HSE06 gives orthorhombic PtAg2Cu (space group Cmmm, No. 65) a calculated band gap Eg of 0.0 eV.

HSEsol gives Ti2GaGe3 (space group Amm2) (+1.6% biaxial strain in the (001) plane) a mean atomic volume of 16 Å³ per atom.

r2SCAN-L predicts that tetragonal ordered Ba0.5Sr0.5Mo0.5W0.5O4 (space group I-4m2, No. 119) has a mean atomic volume of 18 Å³ per atom.

Stillinger-Weber (force field) gives orthorhombic ordered Cd0.75Hg0.25S0.25Se0.25Te0.5 (space group Amm2, No. 38) a bulk modulus of 48 GPa.

PBEsol predicts that AgSn2 (space group Fm-3m) (-1.6% biaxial strain in the (111) plane) has a wavenumber of the lowest-lying optical phonon at the Brillouin zone centre (negative if imaginary) of 86.25 cm^-1.

r²SCAN gives trigonal CaMn2As2 (space group P-3m1, No. 164) (remark: not the ground state) a wavenumber of the lowest-lying optical phonon at the Brillouin zone centre (negative if imaginary) of 92.96 cm^-1.

PET-OMat-S+D3(BJ) (machine-learned potential) predicts that rock-salt ZnO (space group Fm-3m, No. 225) (-0.75% [001] uniaxial strain) has an average lattice thermal conductivity at room temperature of 8.188 W/(m K), an in-plane (⊥ c) lattice thermal conductivity at room temperature of 8.137 W/(m K), a κph ∥ c at room temperature of 8.288 W/(m K) and an orientation-averaged phonon thermal conductivity at room temperature for isotopically pure material of 8.278 W/(m K). In the lab, unstrained ZnO (P63mc) shows a thermal conductivity of 42 W/(m K) (in the basal plane, 295 K, time-domain thermoreflectance) and a thermal conductivity of 54 W/(m K) (single crystal, along c, 300 K). In the lab, unstrained ZnO (wurtzite, P63mc) shows a thermal conductivity of 0.54 W/(cm K) (300 K).

r²SCAN predicts that orthorhombic FeCo2NiB2 (space group Fmm2, No. 42) has a net magnetic moment μ of 0.9 μB per atom.